We ran PBEsol on O₄VY [P4/nbm] and found that its lowest q = 0 optical phonon frequency ν_opt (minus sign if imaginary) is 131.9 cm-1, its mean κ_lat (T = 300 K) is 4.914 W/m-K, its basal-plane (⊥ c) lattice thermal conductivity at T = 300 K is 4.843 W/m-K, its lattice thermal conductivity κ_L along c at 300 K is 5.057 W/m-K and its isotopically pure lattice thermal conductivity κ_pure at 300 K, averaged over x, y and z is 4.917 W/m-K. In the lab, O4VY (I41/amd) shows a thermal conductivity of 8.9 W/(m K) (in the basal plane, 295 K, quasi-one-dimensional flash method) and a thermal conductivity of 9.5 W/(m K) (single crystal, along c, undoped, approximate literature average). In the lab, O4VY (zircon, I41/amd) shows a thermal conductivity of 9.6 W/(m K) (single crystal, along a, 300 K, undoped).
We ran r²SCAN+D3(BJ) on Ca2PbBr6 [C2/m] (-1.2% biaxial strain in the (001) plane) and found that its lowest q = 0 optical phonon frequency ν_opt (minus sign if imaginary) is 16.39 cm-1.
When Cs2Al2As2S [C2/m] (at 6 GPa) is calculated with r²SCAN, the lowest q = 0 optical phonon frequency ν_opt (minus sign if imaginary) is 64.76 cm-1.
We ran PBEsol on Cl₂LiNa [I4̄2d] and found that its lowest q = 0 optical phonon frequency ν_opt (minus sign if imaginary) is 74.31 cm-1, its mean clamped-ion dielectric constant is 2.327, its long-wavelength index of refraction (isotropic average) is 1.525 and its birefringence (n_e − n_o) is 0.000.